First-principles data

Crystal  Space group  System  measured  Theory  Remark  Result
WMoO₆  P2₁/m  under biaxial strain of +2% in the (001) plane  -  PBE  -  calculated band gap 0.16 eV
TiVP₄O₁₄  P1  -  -  PET-OMat-S (machine-learned potential)  -  mean atomic volume 13.4 A^3/atom
WV₂MoO₁₀  -  ultrathin sheet, biaxially strained in plane by +0.5%  -  PBE  -  ionization potential (IP) 5.64 eV
KHg  P-1  under biaxial strain of +1.5% in the (001) plane  KHg (P-1): a = 6.59, b = 6.76, c = 7.06 Å (X-ray diffraction, on the paper's own axes); unstrained KHg (KHg type, triclinic, P-1): density = 5.47 g/cm³  PBEsol  -  unit-cell parameter a 6.654 Å; unit-cell edge length b 6.790 Å; cell length c 6.936 Å; density ρ 5.456 g cm⁻³; mean nearest-neighbour (NN) spacing 3.258 Å; shortest K–neighbor distance in the first coordination shell 3.496 Å
Rb2PtC2  P-3m1  -  -  r2SCAN  -  calculated E_g^dir 1.229 eV
GeSn₅N₈  I-4  -  -  PET-OMat-S (machine-learned potential)  -  mean atomic volume 14.7 A^3/atom
Hf₃TiCN₃  P4mm  under biaxial strain of +1% in the (110) plane  -  MACE-MPA-0 (machine-learned potential)  -  E_strained − E_unstrained 4.040 meV per atom; average in-plane stress (tensile positive) 5.548 GPa
Ag₂MgGeS₄  Aem2  -  -  PBEsol  -  mean atomic volume 21.8 A^3/atom
rock-salt PbSe  -  -  volume = 28.45 Å³/atom (120 K, diffraction)  LDA  -  mean atomic volume 27.0 A^3/atom
NaLaRu₂O₆  Amm2  under biaxial strain of +3% in the (001) plane  -  PBE  -  density of states within about 0.2 eV of the Fermi energy 0.551 states/eV per atom; spin polarisation of the electronic states near the Fermi level -0.36 %; maximum site-projected spin moment 0.467 μ_B; E_strained − E_unstrained 19.95 meV per atom; average in-plane stress (tensile positive) 8.890 GPa
Zn4SSe3  Cm  -  -  mBJ  -  calculated band gap 2.81 eV
Fe₂Pt₃Ni₃  P-4m2  -  -  PET-OMat-S (machine-learned potential)  without LO-TO splitting  top zone-centre optical mode 243 cm^-1
B2 MgAg  -  ε_[110] = +3%, uniaxial  unstrained MgAg (beta', Pm-3m): density = 6.089 g/cm³ (single crystal, 150 K)  PBE  -  density ρ 5.845 g cm⁻³; mean nearest-neighbour (NN) spacing 2.878 Å; shortest Mg–neighbor distance in the first coordination shell 2.878 Å; longest Mg–X distance (X = first-shell neighbor) 2.925 Å; average lateral strain -0.795 %
PtCoSi₄  R-3m  -  -  SevenNet-l3i5 (machine-learned potential)  -  second-order elastic constant C44 28.67 GPa
TiPBr  P-6m2  under biaxial strain of +0.75% in the (0001) plane  -  rVV10  -  lowest optical-branch frequency at the BZ center (negative for an imaginary mode) 12.84 cm^-1
InGa₄P₅  I-4  -  -  PBEsol  -  second-order elastic constant C13 58.43 GPa; second-order elastic constant C33 125.1 GPa; second-order elastic constant C44 61.53 GPa; ν_VRH 0.251; empirical Vickers hardness estimate 7.239 GPa; longitudinal acoustic velocity (polycrystalline average) 5.775 km s⁻¹
PdHfO₃  R-3  ε_[0001] = +2%, uniaxial  -  PBE  -  average lateral strain -0.557 %
vacancy-ordered double perovskite Cs₂PdI₆  -  ε_[110] = -1%, uniaxial  -  MACE-MPA-0 (machine-learned potential)  -  E_strained − E_unstrained 0.096 meV per atom; uniaxial stress (tension positive) -0.070 GPa
rhombohedral BiAlO₃  R3c  ε_[0001] = -1.2%, uniaxial  -  PW91  -  m_e* 0.42 m_0
AlB₅N₃P₃  Amm2  under an applied pressure of 3 GPa  -  GFN1-xTB (tight binding)  -  mean atomic volume 11.8 A^3/atom
Li₂BiSbS₄  Pmma  under an applied pressure of 1 GPa  -  PET-OMat-S (machine-learned potential)  -  mean atomic volume 20.7 A^3/atom
Sc₂NbVAl₄Sb₄  C222  -  -  PBEsol  -  unit-cell parameter a 9.114 Å; unit-cell edge length b 9.384 Å; cell length c 5.321 Å; density ρ 6.048 g cm⁻³; mean nearest-neighbour (NN) spacing 2.776 Å
Pb₃Si  R3m  -  -  PBE  -  density of states within about 0.2 eV of the Fermi energy 0.296 states/eV per atom
MnPtSb  P4/nmm  -  MnPtSb (F-43m): volume = 19.81 Å³/atom (diffraction)  PET-OMat-S (machine-learned potential)  -  mean atomic volume 20.6 A^3/atom
La₃AlO₆  P3m1  -  -  r2SCAN  doubtful: it includes the strain energy of another functional's geometry  formation energy per atom -3.30 eV/atom
HfPt3Si4  Pm  +0.8% uniaxial strain along [100]  -  PET-MAD-S 1.6 (machine-learned potential)  -  E_strained − E_unstrained 0.514 meV per atom; uniaxial stress (tension positive) 1.273 GPa
beta-Si₃N₄  P6₃/m  under biaxial strain of -2.4% in the (0001) plane  unstrained Si3N4 (amorphous): band gap = 5.0 eV (stoichiometric)  HSE06@PBE  -  calculated band gap 5.32 eV
YB₆  Pm-3m  -  -  SCAN  -  mean atomic volume 9.7 A^3/atom
VW₇N₈  P3m1  ε_[0001] = -0.75%, uniaxial  -  PET-MAD-S 1.6 (machine-learned potential)  -  E_strained − E_unstrained 0.952 meV per atom; uniaxial stress (tension positive) -3.886 GPa
TiSnSe₄  -  ultrathin sheet, fixed HfSnSe₄ cell  -  LDA  doubtful  density of states within about 0.2 eV of the Fermi energy 0.259 states/eV per atom
GaAlN₂  P3m1  under biaxial strain of -1% in the (11-20) plane  -  HSE06@PBE  -  calculated E_g^dir 4.307 eV
AlZrTaC₃  C2/m  -  -  PBE  -  mean atomic volume 11.4 A^3/atom